We ran OFR2 on RuSr2BaSb2O6 (P3m1, trigonal) (ε_biax = +2% in the (0001) plane) and found that its density of states N(E) averaged over approximately EF ± 0.4 eV is 0.350 states/eV per atom.
We ran BLYP on Cu2AlIr3 (P4mm, tetragonal) and found that its density of states N(E) averaged over approximately EF ± 0.2 eV is 0.779 states/eV per atom.
When CoZrHf2 (Cmc21, orthorhombic) (-2.4% strain applied along the [100] axis) is calculated with DFT (PBEsol), the cell volume per atom is 18 Å3/atom.
When CrNaSe2 (P-3m1, trigonal) is calculated with DFT (PBEsol), the cell volume per atom is 20 Å3/atom. Measurements on CrNaSe2 (R-3m) find a volume of 20.34 Å³/atom (4 K, diffraction).
When ordered Al0.5In0.5Bi2Se4 (P2/m, monoclinic) is calculated with r2SCAN meta-GGA, the cell volume per atom is 28 Å3/atom.
We ran DFT-LDA on GaBr2 (Cm) and found that its cell volume per atom is 30 Å3/atom.
We ran DFT-LDA on CoPu2 (P-62m, hexagonal) and found that its magnetic moment is 3.4 μB/atom.
We ran HSE06+D3 on Pt2TiS3Se3 (P3m1, trigonal) and found that its cell volume per atom is 21 Å3/atom.
We ran WC on L12-ordered PtFe3 (remark: doubtful: it includes the strain energy of another functional's geometry) and found that its ΔE relative to P2/m is -19.58 meV atom⁻¹.
We ran r2SCAN meta-GGA on TiTaNbN3 (P3m1) (at 3 GPa) and found that its a-axis lattice constant is 3.044 angstrom, its lattice parameter c is 7.651 angstrom, its calculated density is 9.837 g cm⁻³, its nearest-neighbor distance averaged over all atoms is 2.150 angstrom, its minimum distance from N to its nearest neighbors is 2.109 angstrom and its longest N–X distance (X = first-shell neighbor) is 2.235 angstrom.
When Cr4CP3 (C2, monoclinic) (at a pressure of 12 GPa) is calculated with DFT (PBEsol), the density of states N(E) averaged over approximately EF ± 0.4 eV is 0.620 states/eV per atom.
When AlCo3Nb2 (P4/mmm, tetragonal) is calculated with PET-OMat-S (machine-learned potential), the lowest ω_opt(Γ) (< 0 if imaginary) is 101.4 cm⁻¹.